Simulation summary

At the PBE+D3(BJ) level, MoSSe (P6_3mc, No. 186) (+1.6% biaxial strain in the (0001) plane) shows a strain normal to the (0001) plane of -0.580 %.
At the TPSS level, AgZn (P4/mmm, No. 123) shows a computed band gap of 0.00 eV. When AgZn (phase not stated) is measured, the band gap is 0 eV (metallic, no gap).
At the LDA level, VTiSi4 (Amm2) shows a volume of 13.1 Å³/atom.
At the PW91 level, ReTe2 (P6_3/mmc, No. 194) shows a computed band gap of 0.00 eV.
At the PBE0@PBE level, In3AlO6 (R3) (+3.6% shear strain between [1-100] and [0001]) shows a computed band gap of 3.75 eV.
According to PBEsol, Mg2Cd2SeTe3 (Fmm2, No. 42) has a lattice constant a of 8.994 Å, a lattice constant b of 9.021 Å, a lattice constant c of 12.62 Å, a density of 4.769 g/cm³, a mean distance to the nearest neighbour of 2.679 Å and a shortest distance from Te to its first shell of neighbours of 2.777 Å.
According to PBE, La2MnAlO6 (P4/mmm, No. 123) (at 4 GPa) has a volume of 11.2 Å³/atom.
At the r2SCAN level, ThGa2 (I41/amd) shows a lowest optical phonon at the zone centre (negative if imaginary) of 55.49 cm⁻¹.
According to vdW-DF-C09, CoAg3 (Cmmm) (remark: doubtful: it includes the strain energy of another functional's geometry) has a formation energy of 0.31 eV/atom.
According to PBE, Ag5CuSn2 (Pmm2, No. 25) has a density of states within about 0.2 eV of the Fermi level of 0.290 states/eV per atom.
At the AM05 level, cubic perovskite SrTiO3 shows a volume of 11.9 Å³/atom. In the lab, it shows a volume of 11.91 Å³/atom (diffraction).
At the PBEsol level, Ga2AlAs3 (Imm2, No. 44) (+2% biaxial strain in the (001) plane, other dimensions held) shows an electron effective mass of 0.04 m_e.
According to PBE+SOC, CsCdI2Br (Fmmm, No. 69) has an energy relative to the Pmmm order of 13.84 meV/atom.
At the HSE03 level, ordered Sn0.25Si0.25Ge0.5 (Cm, No. 8) (-3% biaxial strain in the (100) plane) (remark: doubtful: the gap is so narrow that the bands may be crossed or inverted) shows a computed smallest direct gap of 0.491 eV.
At the LDA level, a nanosheet of C (+1.5% uniaxial strain in its plane, at right angles to a shortest lattice vector) shows an ionization potential of 4.53 eV.
According to PBE, a nanosheet of ordered Hg0.5Zn0.5Br2 (on the lattice of HgZnCl4) has a computed band gap of 2.04 eV.
At the PBE level, ordered Sn0.625Si0.375 (P-43m, No. 215) shows a density of 4.696 g/cm³, a mean distance to the nearest neighbour of 2.674 Å, a lattice constant a of 6.212 Å and a mean distance from the Sn site to its 4 nearest neighbours of 2.713 Å.
At the LDA level, PbSnS2 (P2_1/c, No. 14) shows a volume of 23.8 Å³/atom.
According to PBEsol, AlN (Pa-3, No. 205) has a computed band gap of 2.20 eV. Experiment gives AlN (2H, P63mc) a band gap of 6.2 eV (direct).
According to PBEsol, ZrTiO4 (Pmma) (-4.5% biaxial strain in the (001) plane) has a volume of 12.4 Å³/atom.
According to PBEsol, ZrNb7 (P2/m) (-2.25% biaxial strain in the (100) plane) has a longest distance from Nb to its first shell of neighbours of 3.349 Å and a strain normal to the (100) plane of 3.508 %.
At the revPBE+D3(BJ) level, wurtzite GaN (P63mc) shows a volume of 11.5 Å³/atom. Experiment gives it a volume of 11.52 Å³/atom (diffraction).
According to PBE, CuPt-ordered InGaSb2 (R3m) (remark: doubtful) has a density of states within about 0.2 eV of the Fermi level of 0.028 states/eV per atom.
At the HSE06@PBE level, InGaAlAs3 (Cm) shows a computed band gap of 1.25 eV.
At the HSE06@PBE level, ordered Mg0.25Zn0.75O (P3m1, No. 156) (-3.6% biaxial strain in the (11-20) plane) shows a computed band gap of 2.88 eV. As measured, Mg0.25Zn0.75O (alloy, wurtzite, P63mc) has a band gap of 3.8 eV (film, 300 K, optical absorption).
According to PBE+U, EuCo9Si4 (I4/mcm) has a formation energy of -0.41 eV/atom.
According to PBEsol, AlInB2Sb4 (P222, No. 16) has a density of states within about 0.2 eV of the Fermi level of 0.382 states/eV per atom.
According to PBEsol, MnFe4Pt5 (P2/m) (remark: not the ground state) has a mean distance from the Pt site to its 12 nearest neighbours of 2.678 Å.
According to r2SCAN, stannite Cu2HgSnSe4 (I-42m) (+3% uniaxial strain along [001]) has a lattice constant a of 5.799 Å, a lattice constant c of 11.83 Å, a density of 6.363 g/cm³, a mean distance to the nearest neighbour of 2.478 Å, a shortest distance from Hg to its first shell of neighbours of 2.690 Å and a longest distance from Hg to its first shell of neighbours of 2.690 Å. Experimentally, unstrained Cu2HgSnSe4 (tetragonal, I-42m) has a = 5.814 Å and a density of 6.45 g/cm³.
According to PBEsol, ZrO2 (P4_2/mnm, No. 136) (on the lattice of SnO2) has a mean distance to the nearest neighbour of 2.059 Å and a mean distance from the Zr site to its 6 nearest neighbours of 2.070 Å.
According to WC, Fe5Co3Mn2 (P4/mmm) (remark: doubtful: it includes the strain energy of another functional's geometry) has a formation energy of 0.06 eV/atom.
At the PBE level, Co2PtSi6 (P-3m1, No. 164) shows a formation energy of -0.46 eV/atom.